DFT-PBEsol predicts that VPO3 (R3m) (remark: not the ground state) has a largest spin moment on one atom of 1.677 μB.

DFT-PBE predicts that SiCu3 (Pm-3m) (remark: doubtful) has a mean Fermi velocity of 9.676 10⁵ m/s.

DFT-PBEsol gives V4SrCs2O12 (P4/mmm, tetragonal) (at 6 GPa) a lowest optical phonon at the zone centre (negative if imaginary) of -72.58 cm⁻¹, a mean electronic relative permittivity of 3.536, a long-wavelength refractive index (mean over directions) of 1.881 and a birefringence (extraordinary less ordinary index) of -0.016.

PET-OMat-S (machine-learned potential) predicts that ordered Mg0.5Zn0.5Se0.5Te0.5 (Pmm2, orthorhombic) ((001) biaxial strain, ε = +0.5%) has a lowest optical phonon at the zone centre (negative if imaginary) of 57.69 cm⁻¹.

DFT-PBEsol gives BeCo2Ti (Fm-3m, cubic) ((110) biaxial strain, ε = +2.25%) a volume of 10.8 Å³ per atom.

MACE-MPA-0+D3(BJ) (machine-learned potential) predicts that Hf3Sr2BaO9 (P4/mmm, tetragonal) has a formation energy of -3.62 eV per atom.

DFT-PBEsol predicts that cubic cesium manganese fluoride (Pm-3m, cubic) has a volume of 15.8 Å³ per atom.

PET-MAD-S 1.6 (machine-learned potential) predicts that Na2SO (P-6m2) (at 5 GPa) has a volume of 15.3 Å³ per atom.

DFT-PBE gives KRb3Ni2O4 (Amm2) (+2.4% biaxial strain in the (001) plane) a net magnetic moment of 0.40 μB per atom.

WC gives SnCd2Pb2Te5 (R3m, rhombohedral) (remark: doubtful: it includes the strain energy of another functional's geometry) a formation energy of -0.31 eV per atom.

DFT-PBE gives Sc3InAlN5 (R3m) (+1% uniaxial strain along [1-100]) a volume of 11.3 Å³ per atom.

DFT-PBEsol predicts that ZnEuSi (Immm, orthorhombic) (+1.6% (100) biaxial strain, out-of-plane dimension fixed) has a computed band gap of 0.00 eV.

DFT-PBEsol gives AlGe2TaO6 (Fm-3m, cubic) (at 7.5 GPa) a lattice constant a of 7.565 Å, a density of 6.892 g/cm³, a mean distance to the nearest neighbour of 2.016 Å, a shortest distance from Al to its first shell of neighbours of 1.838 Å, a longest distance from Al to its first shell of neighbours of 1.838 Å and a change in volume of -3.448 %.

DFT-PBE gives HfZrPbBaO6 (Pmm2, orthorhombic) (remark: doubtful) a hole mass (harmonic mean over directions) of 0.646 m_e.

When unstrained Fe0.5Cu0.5 (alloy, Fm-3m) is measured, the ordered moment is 2.35 μB (for Fe, low-temperature saturation magnetization). DFT-PBE predicts that FeCu (P-6m2, hexagonal) (at the lattice parameters of NiFe) has a density of states within about 0.2 eV of the Fermi level of 0.812 states/eV per atom, a mean Fermi velocity of 3.623 10⁵ m/s, a spin polarisation near the Fermi level of -33.01 % and a largest spin moment on one atom of 2.187 μB.

PET-OMat-S (machine-learned potential) predicts that Ca2ZrPtO6 (C2/m) has a volume of 12.4 Å³ per atom.

DFT-PBE gives FeZrSr2O6 (Fm-3m, cubic) a lattice constant a of 7.940 Å, a density of 5.550 g/cm³ and a mean distance to the nearest neighbour of 2.096 Å.

MACE-MPA-0 (machine-learned potential) predicts that NbHfSr2O6 (P4/mmm, tetragonal) has a bulk modulus of 160 GPa.

DFT (LDA) gives AlIn3SbP3 (R3m) (remark: doubtful: it includes the strain energy of another functional's geometry) a formation energy of -0.22 eV per atom.

As measured, NaAlH4 (I41/a) has a highest zone-centre phonon of 1762 cm⁻¹ (Raman). DFT-PBE gives tetragonal sodium aluminum hydride (remark: without LO-TO splitting) a highest zone-center phonon frequency of 1754 cm⁻¹.

Experiment gives unstrained AlF3 (R-3c) a volume of 10.90 Å³/atom (diffraction). DFT (LDA) predicts that AlF3 (Pm-3m) (-1% biaxial strain in the (001) plane) has a volume of 11.2 Å³ per atom.

revPBE+D3(BJ) gives a sheet of GaS (+1.6% uniaxial strain in its plane, at right angles to a shortest lattice vector, other dimensions held) an ionization potential of 6.20 eV.

PET-OMat-S (machine-learned potential) predicts that Cd3Hg3SeTe5 (Cm) has a bulk modulus of 35 GPa.

DFT-PBEsol predicts that ordered In0.4Al0.6P0.6As0.4 (R3m, rhombohedral) ((0001) biaxial strain, ε = +1.6%) has a lattice constant a of 4.110 Å, a lattice constant c of 48.99 Å, a density of 3.847 g/cm³, a mean distance to the nearest neighbour of 2.422 Å, a shortest distance from As to its first shell of neighbours of 2.492 Å and a longest distance from As to its first shell of neighbours of 2.633 Å.